IMnSbSe2 (C2/m, monoclinic) (ferromagnetically ordered) was studied in r2SCAN meta-GGA, where its lattice constant a equals 13.47 Å, its lattice constant b equals 4.044 Å, its lattice constant c equals 10.26 Å, its density equals 5.489 g/cm³, its mean distance to the nearest neighbour equals 2.694 Å and its β of the conventional cell equals 91.72 °. Experiment gives IMnSbSe2 (C2/m) a = 13.319, b = 4.036, c = 10.105 Å (153 K, X-ray diffraction, on the paper's own axes).
ScInN2 (P3m1) (-2% biaxial strain in the (0001) plane) was studied in r2SCAN meta-GGA (remark: without LO-TO splitting), where its highest zone-center phonon frequency equals 591 cm-1.
C3Ge2Si5 (I-4m2, tetragonal) (uniaxial [001] strain of +3.6%) was studied in DFT (PBEsol), where its density of states within about 0.2 eV of the Fermi level equals 0.247 states/eV per atom and its uniaxial stress, positive in tension equals 6.182 GPa.
HfN4VZr2 (Pmm2, orthorhombic) was studied in DFT (PBE), where its longest distance from Hf to its first shell of neighbours equals 2.258 Å.
Within DFT-LDA, MnCl3 (P3212) (remark: not the ground state) is found to have a largest spin moment on one atom of 3.955 μB.
MnS3SeTm2 (Cmc21, orthorhombic) was studied in DFT (PBE), where its lattice constant a equals 3.796 Å, its lattice constant b equals 12.50 Å and its lattice constant c equals 12.72 Å.
Ba3O9PbTi2 (Amm2, orthorhombic) was studied in r2SCAN meta-GGA, where its calculated band gap equals 1.57 eV.
Within DFT-LDA, tetragonal Bi2Pd (remark: without LO-TO splitting) is found to have a highest zone-center phonon frequency of 109 cm-1.
NbRu2Ti (Pmma, orthorhombic) (-2% isotropic strain within the (001) plane) was studied in PET-OMAD-S (machine-learned potential), where its energy relative to the unstrained cell equals 10.51 meV/atom and its mean in-plane stress, positive in tension equals -5.623 GPa.
Within MACE-MPA-0 (machine-learned potential), AlCu2InO4 (P2/m, monoclinic) is found to have a volume of 12.3 Å³/atom.
monostrontium ruthenate (I4/mcm, tetragonal) (-1.5% isotropic strain within the (001) plane) was studied in DFT (PBEsol), where its strain normal to the (001) plane equals 1.344 %.
Within SevenNet-0 (machine-learned potential), Ir2Co3Ni (C2/m) (+2.4% uniaxial strain along [001]) is found to have an energy relative to the unstrained cell of 3.707 meV/atom and a uniaxial stress, positive in tension of 3.994 GPa.
Within LDA (VWN), ordered Si0.5Ge0.5 (I-4m2, tetragonal) is found to have a density of states within about 0.2 eV of the Fermi level of 0.363 states/eV per atom and a mean Fermi velocity of 13.26 10⁵ m/s.
Within DFT (PBEsol), CaNbO6Ta (F-43m, cubic) is found to have a volume of 13.4 Å³/atom.
Within DFT (PBE), AlGa2P3 (Cmc21, orthorhombic) (Cmc21 ordered phase, 33% dissimilar pairs) is found to have a volume of 21.2 Å³/atom.
indium monobromide (Cmcm, orthorhombic) was studied in r2SCAN meta-GGA, where its lowest optical phonon at the zone centre (negative if imaginary) equals 19.15 cm⁻¹.
Within DFT (PBEsol), Cr5N12Ta5 (P321, trigonal) is found to have a calculated band gap of 0.00 eV.
CGe2Si2Sn (Imm2, orthorhombic) (-1% isotropic strain within the (001) plane) was studied in MACE-MPA-0 (machine-learned potential) (remark: doubtful: it relaxed to a cell whose proportions differ from the given one's by over 8%), where its energy relative to the unstrained cell equals 0.970 meV/atom and its mean in-plane stress, positive in tension equals -0.805 GPa.
rutile hafnium(IV) oxide (P42/mnm, tetragonal) was studied in DFT (PBE) (remark: without LO-TO splitting), where its highest zone-center phonon frequency equals 768 cm-1. Experimentally, HfO2 (P21/c) has a highest zone-centre phonon of 773 cm⁻¹ (Raman scattering).
Ge2HfO8Zr (C2/m, monoclinic) was studied in WC, where its calculated band gap equals 1.14 eV.
Cr3Fe3Ni2C2 (P-4m2) (-0.8% uniaxial strain along [110]) was studied in DFT (PBEsol) (remark: doubtful), where its net magnetic moment equals 0.58 μB/atom.
Within DFT (PBE), ZrTaCN (P3m1) (-0.5% biaxial strain in the (0001) plane) is found to have a lattice constant a of 3.126 Å, a lattice constant c of 5.487 Å, a density of 10.66 g/cm³, a mean distance to the nearest neighbour of 2.238 Å, a shortest distance from Zr to its first shell of neighbours of 2.283 Å and a longest distance from Zr to its first shell of neighbours of 2.326 Å.
ordered Sn0.75Si0.25O2 (R-3, rhombohedral) (+2.4% biaxial (0001) strain at constant perpendicular cell length) was studied in DFT (PBEsol) (remark: without LO-TO splitting), where its highest zone-center phonon frequency equals 669 cm-1.
Within DFT-LDA, t-zirconium(IV) oxide (-0.75% isotropic strain within the (110) plane) is found to have a calculated smallest direct gap of 3.993 eV. Experimentally, ZrO2 (tetragonal, P42/nmc) has a smallest direct gap of 5.87 eV (film, nanostructure, 5 nm layers in Al2O3 nanolaminate, Al2O3 absorption subtracted, optical transmission and reflection).
Within MACE-MPA-0 (machine-learned potential), B2InN3 (P-6m2, hexagonal) (remark: doubtful: it includes the strain energy of another functional's geometry) is found to have a formation energy of -0.09 eV/atom.
AlN2Y (R3m, rhombohedral) was studied in PET-OMat-S (machine-learned potential), where its lowest optical phonon at the zone centre (negative if imaginary) equals 149.2 cm⁻¹.
Within revPBE, half-Heusler HfPdSn is found to have a bulk modulus of 117 GPa.
rhombohedral barium metatitanate (pressurized to 10 GPa) was studied in DFT (PBE) (remark: without LO-TO splitting), where its highest zone-center phonon frequency equals 513 cm-1. Experimentally, BaTiO3 (R3m) at ambient pressure has a highest zone-centre phonon of 522 cm⁻¹ (single crystal, Raman scattering).
Within Buckingham (force field), anatase titanium(IV) oxide (I41/amd, tetragonal) is found to have a volume of 11.3 Å³/atom. Measurements on it find a volume of 11.17 Å³/atom (diffraction).
GeNiPtSi (Pm, monoclinic) (-1.5% isotropic strain within the (010) plane) was studied in DFT (PBE), where its density of states within about 0.2 eV of the Fermi level equals 0.350 states/eV per atom, its energy relative to the unstrained cell equals 3.739 meV/atom and its mean in-plane stress, positive in tension equals -2.802 GPa.
Within MACE-MPA-0 (machine-learned potential), NbSi3C2Ge2 (P3m1) (at 4 GPa) is found to have a volume of 14.1 Å³/atom.
Within GFN1-xTB (tight binding), AlGa5N6 (Cm, monoclinic) (+3% isotropic strain within the (001) plane) is found to have a volume of 13.3 Å³/atom.